Compound & Space group & Functional & Atomic volume [A^3/atom] & expt. \\
\hline
CaAg2SnS4 & I-42m & r2SCAN & 25.6 & - \\
hexagonal Bi2 Ga1 Zr6 & P-62m & PBEsol & 22.1 & - \\
monoclinic Sb8 Se3 & C2/m & rev-vdW-DF2 & 29.3 & - \\
rhombohedral Ag1 Cr4 Se6 Te2 Zn1 & R3m & r2SCAN & 22.6 & - \\
orthorhombic Ge1 Sc3 Te2 & Fddd & PBEsol & 23.1 & - \\
monoclinic Cu6 Ni1 Pt1 & C2/m & MACE-MPA-0 (machine-learned potential) & 12.4 & - \\
cubic Cu1 Zn1 & Fd-3m & r2SCAN & 12.5 & Cu1 Zn1 (Pm-3m): volume 12.77 Å³/atom (diffraction) \\
orthorhombic In4 Ni1 Sr1 & Cmcm & PET-OMat-S (machine-learned potential) & 24.2 & - \\
InGe & P4/mmm & r2SCAN-L & 22.8 & - \\
orthorhombic Al3 As2 In1 N1 P1 & Pmm2 & GFN1-xTB (tight binding) & 19.9 & - \\
trigonal Ba1 Li2 Sb2 Sr1 & P-3m1 & r2SCAN & 30.0 & - \\
Li2HgBr4 & I-4 & HSE06 & 30.1 & - \\
delta-vanadium nitride & - & PET-OMat-S (machine-learned potential) & 8.8 & volume 8.79 Å³/atom (diffraction) \\
orthorhombic Ag2 Se1 Si1 Te2 & Cmc2$_1$ & MACE-MPA-0 (machine-learned potential) & 29.6 & - \\
monoclinic Cd3 S8 Zn5 & Cm & MACE-MPA-0 (machine-learned potential) & 22.3 & - \\
cubic Ag3 Ga1 & Pm-3m & r2SCAN & 17.0 & - \\
rhombohedral Ca3 Ge1 Ni7 Si1 & R3m & HSE06 & 15.0 & - \\
hexagonal Rh1 Sn1 U1 & P-62m & PBEsol & 20.2 & - \\
monoclinic Fe5 Sn1 & C2/m & PET-OMat-S (machine-learned potential) & 13.1 & - \\
orthorhombic SrWO$_4$ (strontium tungstate) & Cmc2$_1$ & r2SCAN & 13.5 & - \\
triclinic Bi2 Br5 I1 & P1 & rVV10 & 36.7 & - \\
GaNbO4 & I41md & SevenNet-l3i5 (machine-learned potential) & 11.4 & GaNbO4 (C2): volume 12.59 Å³/atom (diffraction) \\
orthorhombic Co1 Cu2 Ni3 & Pmn2$_1$ & r2SCAN & 10.9 & - \\
cubic O3 Se5 Zn4 & P-43m & PBEsol & 16.5 & - \\
monoclinic Br4 I2 K2 Ti1 & C2/m & HSE06 & 36.5 & - \\
SrH2PbO2Br2 & Cm & PBEsol & 18.9 & - \\
cubic Au12 Cu3 Zn1 & Im-3m & PET-OMat-S (machine-learned potential) & 16.6 & - \\
monoclinic Mo1 Ru5 Ta1 W1 & Cm & HISS & 14.3 & - \\
Ba4Cu8Te3Se5 & Pm & PBEsol & 22.3 & - \\
trigonal Cr4 Mo2 V3 & P-3m1 & r2SCAN & 12.9 & - \\
monoclinic Ge5 Si1 Ta1 Ti2 & C2 & PET-OMAD-S (machine-learned potential) & 15.3 & - \\
WCo2Ni & I4/mmm & r2SCAN & 11.4 & - \\